Simulation summary

With GGA-PBE, we obtain for the tantalum lead selenide TaPbSe2 [P-6m2] a lattice parameter along the a axis of 3.479 Å, a c of 9.499 Å, a ρ of 9.105 g/cm3, a mean nearest-neighbour distance of 2.728 Å and a shortest interatomic distance of 2.608 Å. In the lab, it shows a = 3.45, c = 9.35 Å (alpha phase, hexagonal, X-ray diffraction).
Calculations on AlAsInSb [P3m1] with DFT-LDA yield a lattice parameter along the a axis of 4.261 Å and a c of 7.083 Å.